DFT results

formula  symmetry  case  method  remark  result  experimental value
TiSi2O6  No. 21  -  DFT-PBE  -  theoretical band gap 4.21 eV  -
MoGeSi  No. 62  (001) in-plane biaxial strain of +2.4%  DFT-PBEsol  -  lattice constant a 6.348 Å; lattice constant b 3.445 Å; lattice constant c 8.396 Å; density 7.114 g/cm³; mean distance to the nearest neighbour 2.552 Å; longest distance from Ge to its first shell of neighbours 3.022 Å  -
SbAsN2  -  two-dimensional (2D) nanosheet, biaxially strained in plane by +2.25%  revPBE  -  electron affinity 2.96 eV  -
ordered Hf0.5Ti0.5N  No. 123  -  revPBE  -  lowest optical phonon at the zone centre (negative if imaginary) 193.4 cm⁻¹  -
MoTe2  -  two-dimensional (2D) nanosheet, biaxially strained in plane by +1%  DFT-PBEsol  -  theoretical smallest direct gap 1.119 eV  -
LaAsAl2O6  R32  -  MACE-MPA-0 (machine-learned potential)  -  lowest optical phonon at the zone centre (negative if imaginary) -231.3 cm⁻¹  -
InSbNi2O6  No. 146  -  DFT-PBEsol  -  lattice constant a 5.203 Å; lattice constant c 13.97 Å; density 6.842 g/cm³; mean distance to the nearest neighbour 2.017 Å; shortest distance from O to its first shell of neighbours 2.001 Å; longest distance from O to its first shell of neighbours 2.267 Å  a = 5.217, c = 14.017 Å (trigonal corundum-related Ni3TeO6 type, 295 K, hexagonal setting, X-ray powder diffraction)
In2SbAsSeTe5  No. 6  (001) in-plane biaxial strain of -1%  PBE+D3(BJ)  -  longest distance from Te to its first shell of neighbours 3.094 Å; strain normal to the (001) plane 1.280 %  -
sinoite (Si2N2O)  -  (001) in-plane biaxial strain of +2.4%  DFT-PBEsol  -  lattice constant a 9.145 Å; lattice constant b 5.653 Å; lattice constant c 4.826 Å; density 2.667 g/cm³; mean distance to the nearest neighbour 1.683 Å; shortest distance from Si to its first shell of neighbours 1.650 Å  Si2N2O (Cmc21): a = 8.843, b = 5.473, c = 4.835 Å (diffraction, on the paper's own axes); unstrained Si2N2O (orthorhombic, Cmc21): density 2.81 g/cm³ (theoretical (full) density)
ordered NbAs0.25P0.75  No. 25  -  DFT (r2SCAN)  -  volume 16.3 Å³/atom  -
Ba3SnTi2O9  P4/mmm  at 16 GPa  DFT (r2SCAN)  -  theoretical smallest direct gap 2.448 eV  -
BeZn3Se4  No. 156  -  DFT (r2SCAN)  -  theoretical band gap 2.39 eV  -
MoSe2  -  two-dimensional (2D) nanosheet  r2SCAN+rVV10  without LO-TO splitting  top optical phonon 355 cm-1  -
ordered InTe0.375Se0.375S0.25  No. 156  -1.2% strain applied along the [1-100] axis  HSE06@PBE  -  theoretical smallest direct gap 0.695 eV  -
PtNi3Ge4  No. 6  (100) in-plane biaxial strain of +0.75%  DFT-PBEsol  -  theoretical band gap 0.00 eV  -
wurtzite MgTe  -  -  DFT-PBEsol  -  lowest optical phonon at the zone centre (negative if imaginary) 36.35 cm⁻¹; mean electronic relative permittivity 5.574; long-wavelength refractive index (mean over directions) 2.361; birefringence (extraordinary less ordinary index) 0.028  -
ordered Ga0.5Al0.5As  No. 156  (0001) in-plane biaxial strain of -1.6%  HSEsol  -  theoretical band gap 1.65 eV  -
PbSi2C3  No. 119  -  PET-OMat-S (machine-learned potential)  -  shear modulus (Hill average) 108.2 GPa; Young's modulus (Hill average) 265.8 GPa; elastic constant C11 359.9 GPa; elastic constant C12 30.67 GPa; elastic constant C13 104.6 GPa; elastic constant C33 265.5 GPa  -
LuGa2AlO6  No. 146  -  AM05  -  hole mass (harmonic mean over directions) 1.981 m_e  -
Ag2TaNbO6  C2  -  MACE-MPA-0 (machine-learned potential)  -  energy of formation -2.05 eV/atom  -
Li4AuCuSb2  No. 160  (0001) in-plane biaxial strain of +3%, no out-of-plane cell relaxation  optB88-vdW  -  energy relative to the unstrained cell 12.24 meV/atom; mean in-plane stress, positive in tension 3.479 GPa  -
YGa2AlP4  No. 6  -  DFT (LDA)  -  density 3.560 g/cm³; mean distance to the nearest neighbour 2.370 Å; lattice constant a 6.413 Å; lattice constant b 3.913 Å; lattice constant c 7.049 Å; β of the conventional cell 90.40 °  -
Tl3AsSe2S  Cm  -0.8% uniaxial strain along [001]  DFT-PBE  -  longest distance from Tl to its first shell of neighbours 3.516 Å; mean transverse strain 0.284 %  -
InS  -  two-dimensional (2D) nanosheet, biaxially strained in plane by -1.5%  DFT-PBEsol  -  ionization energy 6.50 eV  -